Calculated properties

GeN$_{2}$Zn (I-42d, tetragonal) was studied in DFT (r2SCAN), where its density equals 6.09 g/cm³ and its cohesive energy equals 4.06 eV/atom.
Within r²SCAN+rVV10, AcAs (Pm-3m, cubic) (remark: the crystal is unstable) is found to have an energy to give off solid As of 2.82 eV per As atom.
Within r²SCAN+rVV10, Ti2VTeSe4 (P-1) is found to have a density of 5.61 g/cm³, an energy above competing phases of 14 meV/atom, a cohesive energy of 4.67 eV/atom and a states at Fermi level of 0.30 per eV per atom.
MoO$_{7}$V$_{2}$ (P4mm, tetragonal) was studied in r²SCAN+U+rVV10, where its density equals 4.06 g/cm³ and its energy above competing phases equals 137 meV/atom.
the (001) B$_{2}$Fe$_{5}$Sb surface (I4/mcm, tetragonal) was studied in DFT (r2SCAN), where its surface energy equals 0.9 J/m².
SiTa (Pnma, orthorhombic) was studied in DFT (r2SCAN), where its volume equals 16 Å³ per atom.
Al$_{4}$Co$_{3}$Cu (Im-3m, cubic) was studied in DFT (r2SCAN), where its bulk modulus equals 159 GPa.
Within DFT (r2SCAN), Mo$_{3}$N$_{4}$Nb (P6$_{3}$mc, hexagonal) is found to have a magnetic moment of 0.0 μB per atom.
Within r²SCAN+U, CoHfO3 (Pnma) is found to have a magnetic moment of 0.0 μB per atom.
As$_{3}$ScSe$_{6}$ (C2/m, monoclinic) was studied in r²SCAN+rVV10, where its formation energy equals -0.5 eV per atom.
Fe$_{4}$HfTa (F-43m, cubic) was studied in DFT (r2SCAN), where its density equals 11.59 g/cm³, its energy above competing phases equals 12 meV/atom, its cohesive energy equals 5.65 eV/atom and its states at Fermi level equals 0.57 per eV per atom.
AlFe$_{2}$Sb (P-3m1, trigonal) was studied in r²SCAN+rVV10 (remark: the magnetic order is undecided), where its largest atomic moment equals 2.63 μB, its magnetisation equals 0.84 T, its size of the spin polarisation at Fermi level equals 17 % and its lead of parallel spins over the best other order equals -1 meV per magnetic atom.
Within DFT (r2SCAN), the (111) Au$_{2}$InSc surface (Fm-3m, cubic) is found to have a work function of 4.5 eV.
O$_{18}$Ru$_{3}$Te$_{3}$Y (R32, rhombohedral) was studied in DFT (r2SCAN), where its bulk modulus equals 83 GPa.
Cu$_{4}$FeMnO$_{6}$ (Cm, monoclinic) was studied in r²SCAN+U, where its formation energy equals -1.2 eV per atom.
Within DFT (r2SCAN), Pt2FeAl (I4/mmm) is found to have a volume of 14 Å³ per atom.
MnCoIr2 (P4/mmm) was studied in DFT (r2SCAN), where its volume equals 13 Å³ per atom.
Within DFT (r2SCAN), CdAuS2 (Cmmm) is found to have a volume of 20 Å³ per atom.
Within DFT (r2SCAN), Ga$_{2}$O$_{6}$Ru (Pbcn, orthorhombic) is found to have a largest atomic moment of 0.98 μB, a magnetisation of 0.00 T, a size of the spin polarisation at Fermi level of 0.00 % and a lead of parallel spins over the best other order of -19 meV per magnetic atom.
Within r²SCAN+rVV10, FeMgNiSe$_{4}$Sn (P2$_{1}$/m, monoclinic) is found to have a density of 5.39 g/cm³, a cohesive energy of 3.86 eV/atom and a states at Fermi level of 0.268 per eV per atom.
Within DFT (r2SCAN), BaO$_{5}$Sn$_{2}$ (I-4m2, tetragonal) is found to have a volume of 14 Å³ per atom.
Rb2CrS2 (Immm) was studied in r²SCAN+rVV10, where its shear modulus equals 19 GPa and its Young's modulus equals 47 GPa.
HfOSe (P213) was studied in r²SCAN+rVV10, where its volume equals 16 Å³ per atom.
Within r²SCAN+rVV10, Mn3SiSe5 (P-1) is found to have a formation energy of -0.8 eV per atom.
Within r²SCAN+rVV10, O$_{7}$Sb$_{2}$Sn (Pnna, orthorhombic) is found to have a volume of 12 Å³ per atom.
N$_{7}$NiTi$_{6}$ (P2$_{1}$/m, monoclinic) was studied in DFT (r2SCAN) (remark: the magnetic order is undecided), where its magnetic moment equals 0.1 μB per atom.
C$_{2}$CuMnO$_{6}$ (P-1, triclinic) was studied in r²SCAN+U, where its largest atomic moment equals 4.24 μB, its magnetisation equals 0.47 T and its lead of parallel spins over the best other order equals -27 meV per magnetic atom.
AuNi$_{2}$ (P-3, trigonal) was studied in DFT (r2SCAN), where its volume equals 13 Å³ per atom.
Within DFT (r2SCAN), Ba$_{2}$MoN$_{2}$ (P-1, triclinic) is found to have a formation energy of -0.7 eV per atom.
Within DFT (r2SCAN), Cu$_{2}$VZn (P4/mmm, tetragonal) is found to have a volume of 12 Å³ per atom.
Within DFT (r2SCAN), Br$_{2}$Ge (Fd-3m, cubic) is found to have a volume of 31 Å³ per atom. Measurements on Br2Ge (P21/c) find a volume of 30.49 Å³/atom (diffraction).
InO$_{3}$V (Pm-3m, cubic) was studied in DFT (r2SCAN) (remark: the magnetic order is undecided), where its largest atomic moment equals 0.85 μB, its magnetisation equals 0.25 T, its size of the spin polarisation at Fermi level equals 44 % and its lead of parallel spins over the best other order equals 3 meV per magnetic atom.